First-principles data

formula, space group, system, lab value, theory, remark, result
ordered W0.75Mo0.25S2, No. 187, (0001) plane strained biaxially by -3%, "W0.75Mo0.25S2 (alloy, P63/mmc): optical gap = 1.9 eV (1 layer, reflectance contrast at room temperature)", PBE0@PBE, -, computed smallest direct gap 3.323 eV
VMo2N3, No. 187, -, -, SevenNet-0 (machine-learned potential), -, volume 10 Å³ per atom
NiPt, No. 166, -, "NiPt (P4/mmm): formation enthalpy = -19 kJ/mol (298 K, calorimetry)", DFT-PBE, -, energy of formation -0.1 eV per atom
CsSnClIBr, No. 123, -1.2% axial strain in the [100] direction, -, GLLB-SC, -, computed smallest direct gap 0.609 eV
MoSeTe, No. 160, -, -, HSE06@PBE, -, computed band gap 1.0 eV
MoSi3C4, No. 8, -, -, MACE-MPA-0 (machine-learned potential), -, energy of formation 0.0 eV per atom
cubic LaAlO3, Pm-3m, +3% uniaxial strain along [111], "unstrained LaAlO3 (perovskite, R-3c): band gap = 5.6 eV", HSE06@PBE, -, computed smallest direct gap 5.209 eV
CuFeTa2O7, No. 5, -, -, DFT-PBEsol, -, energy of formation -2.1 eV per atom
rhombohedral antimony, -, (0001) plane strained biaxially by -2%, unstrained Sb (R-3m): volume = 30.14 Å³/atom (diffraction), DFT-PBE, -, volume 32 Å³ per atom
α-quartz germanium dioxide, No. 152, -0.75% axial strain in the [11-20] direction, "unstrained GeO2 (hexagonal, quartz type, P3121): band gap = 6.6 eV", DFT-HSE06, -, computed smallest direct gap 5.151 eV
PbSi2C2Sn, No. 156, (0001) plane strained biaxially by +1.5%, -, rev-vdW-DF2, -, strain normal to the (0001) plane -0.303 %
Pb4S2SeTe, No. 65, -1% axial strain in the [010] direction, -, PET-OMat-S (machine-learned potential), -, "energy relative to the unstrained cell 1.095 meV/atom; uniaxial stress, positive in tension -1.169 GPa"
PdAg3, P-6m2, -, -, CHGNet 0.3.0 (machine-learned potential), -, volume 17 Å³ per atom
Pb4SSeTe2, No. 25, (010) plane strained biaxially by -1.6%, -, DFT-PBE, -, volume 31 Å³ per atom
Ge2As2Te5, No. 164, "+2.4% equibiaxial strain in (0001), other strain components zero", -, rVV10, doubtful: the gap is so narrow that the bands may be inverted, mean electron mass 0.07 electron masses
tin disulfide, -, two-dimensional structure, -, DFT-PBE, -, hole mass (harmonic mean over directions) 0.473 m_e